Simulation summary

Q: What does PET-OMat-S (machine-learned potential) give for Ni2AuZn (space group P4/mmm)?
A: The bulk modulus is 154 GPa.

Q: What does TM give for VFeCoGe (space group P4mm)?
A: The magnetization M is 0.52 Bohr magnetons per atom.
Measurements on VFeCoGe (alloy, Im-3m) find a saturation moment per atom of 0.4481 μB (100 K, magnetization isotherm to 3 T).

Task: estimate the SevenNet-l3i5 (machine-learned potential) result for Bi1 Cu2 Sn1 (space group P3m1, trigonal).
Answer: enthalpy of formation 0.05 eV/atom

Task: estimate the LDA result for Cu3 Mg1 (space group Pmmn, orthorhombic) (remark: doubtful: it includes the strain energy of another functional's geometry).
Answer: enthalpy of formation -0.04 eV/atom

Task: estimate the PBEsol result for As2 Ba1 Mn2 (space group I4/mmm, tetragonal).
Answer: electronic density of states near the Fermi level (within about 0.2 eV) 0.215 states/eV per atom and maximum atom-resolved spin moment 3.204 Bohr magnetons
Experiment gives it an ordered moment of 3.88 μB (for Mn, at 10 K, by neutron diffraction, on a powder).

Q: What does PBEsol give for TlSe-type In0.5Ga0.5Se (space group I4/mcm, tetragonal) (+3.6% (001) biaxial strain)?
A: The energy difference ΔE with respect to the unstrained lattice is 11.09 meV/atom and the average in-plane stress (tensile positive) is 1.871 GPa.

Q: What does r2SCAN give for Cl2 Cs1 Hg1 N1 O3 (space group P6_3/mmc, hexagonal) (biaxially strained by +1% in the (10-10) plane, cell otherwise fixed)?
A: The computed bandgap energy is 3.39 eV.
In the lab, unstrained Cl2 Cs1 Hg1 N1 O3 (P63/mmc) shows a band gap of 3.1 eV.

Task: estimate the GW (G0W0 from PBE) result for Hf1 Se4 Sn1 (space group P-3m1, trigonal).
Answer: computed bandgap energy 1.14 eV

Task: estimate the PBEsol result for ordered In0.25Al0.75P (space group Amm2, orthorhombic) (-2% (100) biaxial strain) (remark: without LO-TO splitting).
Answer: ω_max(Γ) 451 cm^-1

Task: estimate the PBEsol+D3 result for Ca1 Cu2 O3 (space group Pmmn, orthorhombic) (remark: doubtful: it includes the strain energy of another functional's geometry).
Answer: enthalpy of formation -1.37 eV/atom

Task: estimate the WC result for Ca1 Mg1 Si2 Zn1 (space group I-4m2, tetragonal).
Answer: computed bandgap energy 0.00 eV

Q: What does HSE06 give for Ca1 Ga3 Zn1 (space group I-4m2, tetragonal)?
A: The electronic density of states near the Fermi level (within about 0.2 eV) is 0.169 states/eV per atom, the Voigt–Reuss–Hill shear modulus is 42.19 GPa, the aggregate Young's modulus Y (VRH) is 102.3 GPa, the C11 is 110.0 GPa, the C12 is 26.57 GPa and the C13 is 31.16 GPa.

Q: What does PET-OMat-S (machine-learned potential) give for Mo1 Nb1 Pt6 (space group P4/mmm, tetragonal) (-1% (001) biaxial strain)?
A: The average volume per atom is 15.7 Å^3/atom.

Q: What does HSE06 give for PtZr3S6Se2 (space group R-3m) (+0.8% uniaxial strain along [0001])?
A: The computed lowest direct bandgap is 1.206 eV, the energy difference ΔE with respect to the unstrained lattice is 0.291 meV/atom and the uniaxial stress (+ tensile, − compressive) is 0.561 GPa.

Task: estimate the r2SCAN result for CoPtNi2Si4 (space group I4mm) (I4mm order with 20% unlike pairs).
Answer: mass density 8.365 g/cc and mean nearest-neighbor separation 2.310 Å

Q: What does PBEsol give for B2 FeAl?
A: The mass density is 5.907 g/cc, the mean nearest-neighbor separation is 2.473 Å, the lattice parameter a is 2.856 Å and the shortest interatomic distance involving Fe is 2.473 Å.
In the lab, FeAl (Pm-3m) shows a density of 5.6 g/cm³ and a = 2.908 Å (CsCl type, powder diffraction).

Q: What does PBEsol give for Cl6 In1 K1 Ti1 Tl1 (space group R3, rhombohedral) (-1% (11-20) biaxial strain)?
A: The computed bandgap energy is 0.00 eV.

Task: estimate the B3LYP result for P4 Sn3 (space group P-43m, cubic).
Answer: computed lowest direct bandgap 1.661 eV

Task: estimate the PBEsol result for Ga4Al3P2As5 (space group R3m).
Answer: m_e* 0.09 m_e

Q: What does SevenNet-0 (machine-learned potential) give for La1 Li1 O6 Ti2 (space group Amm2, orthorhombic)?
A: The lowest optical phonon frequency at Γ (imaginary shown as negative) is -200.4 cm^-1.

Q: What does r2SCAN+rVV10 give for Bi2 Se6 Sr3 (space group R-3m, rhombohedral) (remark: doubtful: it includes the strain energy of another functional's geometry)?
A: The enthalpy of formation is -1.47 eV/atom.

Q: What does LDA give for Au1 Pd2 Sr4 (space group R-3m, rhombohedral) (R-3m configuration, 100% heteroatomic pairs)?
A: The electronic density of states near the Fermi level (within about 0.4 eV) is 0.576 states/eV per atom.

Task: estimate the r2SCAN result for K2S5 (space group C2/m) (remark: doubtful).
Answer: directional harmonic mean hole mass ⟨1/m_h*⟩⁻¹ 0.594 m_e

Task: estimate the LDA (VWN) result for Ni1 Pt1 (space group R-3m, rhombohedral) (ISPIN = 1) (remark: doubtful: it includes the strain energy of another functional's geometry).
Answer: ΔE relative to the ferromagnetic (FM) start 31.56 meV per Ni atom

Q: What does rVV10 give for In1 Sb1 Te3 (space group P3m1, trigonal)?
A: The average volume per atom is 33.7 Å^3/atom.

Task: estimate the SevenNet-l3i5 (machine-learned potential) result for Na1 O3 Ru1 (space group R-3c, rhombohedral) (remark: not the ground state).
Answer: average volume per atom 11.2 Å^3/atom

Task: estimate the r2SCAN result for In1 Mg2 Na1 Se4 (space group Ama2, orthorhombic).
Answer: energy relative to the ordered I-42m structure 21.77 meV/atom

Task: estimate the PET-OMat-S (machine-learned potential) result for Cu9 Ga2 Zn1 (space group P4/mmm, tetragonal).
Answer: average volume per atom 12.5 Å^3/atom

Q: What does r2SCAN-L give for PbGe3Te4 (space group Pm)?
A: The average volume per atom is 31.0 Å^3/atom.

Task: estimate the r2SCAN+rVV10 result for Cu2 Ni1 Ta1 Ti1 (space group P4/nmm, tetragonal) (remark: doubtful).
Answer: electronic density of states near the Fermi level (within about 0.2 eV) 0.436 states/eV per atom

Task: estimate the r2SCAN result for MgCdS2 (space group P4/mmm) (at 3 GPa).
Answer: average volume per atom 18.5 Å^3/atom

Q: What does r2SCAN+rVV10 give for C4H7N3S2 (space group P2_1/c, monoclinic)?
A: The enthalpy of formation is -0.02 eV/atom.